Computed values

AlCoP$_{2}$S$_{6}$, nanosheet by LDA => conduction band minimum below the vacuum level 4.03 eV
ordered W$_{0.5}$Mo$_{0.5}$O$_{3}$ (space group Amm2, no. 38) by revPBE => calculated min. direct gap 1.490 eV
MgSnO$_{2}$ (space group P4/nmm, no. 129) by PBE+D3(BJ) => unit cell dimension a 3.881 Å, lattice parameter c 7.708 Å, calculated density 5.007 g cm⁻³, average distance from each atom to its closest neighbor 2.062 Å
Ge2ZrSnO6 (space group R3m), at 9 GPa by PBEsol (remark: without LO-TO splitting) => highest-frequency Γ mode without LO–TO splitting 850 cm-1
ordered Sn$_{0.5}$Si$_{0.5}$O$_{2}$ (space group P2$_{1}$/c, no. 14) by HSE06@PBE => calculated band gap E$_{g}$ 3.78 eV
Pb$_{2}$SnS$_{2}$Te (space group Imm2, no. 44) by PET-OMat-S (machine-learned potential) => softest optical mode frequency at q = 0 (negative if unstable) -110.3 cm-1
ScAlO$_{3}$ (space group R3c, no. 161), -1% uniaxial strain along [1-100] by r2SCAN (remark: doubtful) => CBM effective mass 2.68 m_0
ordered GaP$_{0.2}$As$_{0.8}$ (space group Cm, no. 8) by PBEsol => calculated band gap E$_{g}$ 0.67 eV; vs expt.: GaP0.2As0.8 (alloy, F-43m): band gap 1.65 eV (300 K, direct, electroreflectance)
W3Ta3PtAg (space group Pmmm), -0.75% biaxial strain in the (001) plane by EAM (force field) (remark: doubtful: it relaxed to a cell whose proportions differ from the given one's by over 8%) => elastic strain energy 2.205 meV per atom, avg. in-plane stress (+ = tension) -2.788 GPa
ZrGeO4 (space group Cmmm) by PBE (remark: doubtful) => softest optical mode frequency at q = 0 (negative if unstable) 132.0 cm-1, average electronic part of the relative permittivity 4.968, n$_{avg}$ (long-wavelength limit, mean over directions) 2.229
ordered InAs$_{0.5}$Sb$_{0.5}$ (space group P$\bar{4}$m2, no. 115) by r2SCAN => average volume per atom 31.8 Å³/atom
GeTe (space group P$\bar{6}$m2, no. 187) by SCAN => average DOS within approximately ±0.2 eV of the Fermi level 0.406 states/eV per atom, average v$_{F}$ 7.682 10⁵ m/s
BeSiAs$_{2}$ (space group P$\bar{6}$m2, no. 187) by PET-OMAD-S (machine-learned potential) (remark: doubtful: it includes the strain energy of another functional's geometry) => ΔE$_{f}$ 0.43 eV atom⁻¹
VCoSi$_{2}$ (space group P4/mmm, no. 123) by PBEsol => calculated density 6.021 g cm⁻³, average distance from each atom to its closest neighbor 2.477 Å, unit cell dimension a 3.783 Å, lattice parameter c 3.200 Å, mean distance between the vanadium site and the 12 closest atoms 2.543 Å
Ir$_{6}$MoSi$_{6}$ (space group P6/mmm, no. 191) by r2SCAN (remark: doubtful) => ΔE$_{f}$ -0.29 eV atom⁻¹
ScInO$_{3}$ (space group P6$_{3}$/mmc, no. 194) by PBEsol => average volume per atom 12.7 Å³/atom
ordered In$_{0.5}$Al$_{0.5}$As$_{0.5}$Sb$_{0.5}$ (space group Pmm2, no. 25) by HSE06@PBE => calculated band gap E$_{g}$ 0.76 eV
cubic SrTiO$_{3}$ by GW (G0W0@LDA) => calculated band gap E$_{g}$ 3.27 eV; vs expt.: band gap 3.25 eV (perovskite, indirect)
Ta2NbWC4 (space group P-6m2), -2% biaxial strain in the (0001) plane by MACE-MPA-0 (machine-learned potential) => elastic strain energy 17.82 meV per atom, avg. in-plane stress (+ = tension) -13.44 GPa
MgAl2CGe (space group P3m1), at 6 GPa by r2SCAN => unit cell dimension a 3.685 Å, lattice parameter c 6.135 Å, calculated density 3.749 g cm⁻³, average distance from each atom to its closest neighbor 2.243 Å, minimum distance from C to its nearest neighbors 2.043 Å, d$_{max}$ from C to its first coordination shell 2.156 Å
Co$_{4}$Al$_{3}$Si (space group R3, no. 146) by PBE => magnetization M 0.20 μB per atom
Zn$_{3}$P$_{2}$ (space group Pn$\bar{3}$m, no. 224) by AM05 => average volume per atom 17.7 Å³/atom; vs expt.: Zn3P2 (P42/nmc): volume 18.59 Å³/atom (diffraction)
InGaO$_{3}$ (space group R32, no. 155), -2.25% biaxial strain in the (0001) plane by PBE => average volume per atom 11.4 Å³/atom; vs expt.: unstrained InGaO3 (P63/mmc): volume 11.42 Å³/atom (diffraction)
ordered CuS$_{0.5}$Se$_{0.5}$ (space group P3m1, no. 156), -0.75% biaxial strain in the (0001) plane by PBEsol => unit cell dimension a 3.778 Å, lattice parameter c 16.91 Å, calculated density 5.675 g cm⁻³, average distance from each atom to its closest neighbor 2.265 Å, minimum distance from S to its nearest neighbors 2.116 Å, d$_{max}$ from S to its first coordination shell 2.292 Å
In6Se7 (space group P21/m), -2% uniaxial strain along [100] by PBEsol => average volume per atom 25.1 Å³/atom; vs expt.: unstrained In6Se7 (P21): volume 25.55 Å³/atom (diffraction)
YSc$_{3}$InN$_{5}$ (space group Imm2, no. 44) by SCAN => average volume per atom 12.3 Å³/atom
ordered Hf$_{0.5}$Ti$_{1.5}$CN (space group Pmm2, no. 25), -3% uniaxial strain along [010] by r2SCAN => average DOS within approximately ±0.2 eV of the Fermi level 0.245 states/eV per atom
LaNaTi$_{2}$O$_{6}$ (space group P4/mmm, no. 123) by PBE (remark: without LO-TO splitting) => highest-frequency Γ mode without LO–TO splitting 749 cm-1
TiNbSi$_{4}$ (space group F222, no. 22), -1.5% biaxial strain in the (001) plane by PBEsol => d$_{max}$ from Ti to its first coordination shell 3.188 Å, strain component in the direction normal to (001) 0.553 %
ordered Rb$_{0.5}$K$_{0.5}$NbO$_{3}$ (space group P4/mmm, no. 123), -0.8% uniaxial strain along [001] by PBE => calculated min. direct gap 1.509 eV
Li3Ag2F5 (space group Immm), +1.6% biaxial strain in the (001) plane, other dimensions held by r2SCAN => hole conductivity effective mass (directional harmonic mean) 2.535 m_0
ordered Sn$_{0.5}$Ge$_{0.5}$O$_{2}$ (space group Cmmm, no. 65) by rigid-ion Morse (force field) => G$_{VRH}$ 136.7 GPa, polycrystalline Young's modulus (Hill) 346.2 GPa, polycrystalline Poisson's ratio ν (Hill average) 0.267, aggregate compressional wave velocity V$_{P}$ 8.041 km/s, S-wave velocity of the polycrystalline material 4.535 km/s, elastic-constant Debye temperature T$_{D}$ 683.0 K